PET-OMat-S (machine-learned potential) run on NiAl (P213) finished: average volume per atom = 12 Å³ per atom [measured: NiAl (Pm-3m): volume = 11.96 Å³/atom (diffraction)]
DFT (LDA) run on wurtzite CdSe finished: average volume per atom = 27 Å³ per atom [measured: volume = 28.05 Å³/atom (diffraction)]
CHGNet 0.3.0 (machine-learned potential) run on wurtzite CdS finished: average volume per atom = 26 Å³ per atom [measured: volume = 25.12 Å³/atom (diffraction)]
PET-OMat-S+D3(BJ) (machine-learned potential) run on laurite (RuS2), P1 before optimization finished: average volume per atom = 15 Å³ per atom [measured: volume = 14.72 Å³/atom (diffraction)]
DFT-PBE run on B3Ta4 (R3m, #160) finished: average volume per atom = 13 Å³ per atom
GFN1-xTB (tight binding) run on Ti3V3C2N4 (C2/m), +2.4% biaxial strain in the (001) plane finished: average volume per atom = 9 Å³ per atom
DFT-PBE run on GaSiZn2 (Fm-3m, #225), pressure: 8 GPa finished: average volume per atom = 15 Å³ per atom
PET-OMat-S (machine-learned potential) run on Al3Cu2 (P-3m1, #164), +0.8% equibiaxial strain in (0001) finished: average volume per atom = 15 Å³ per atom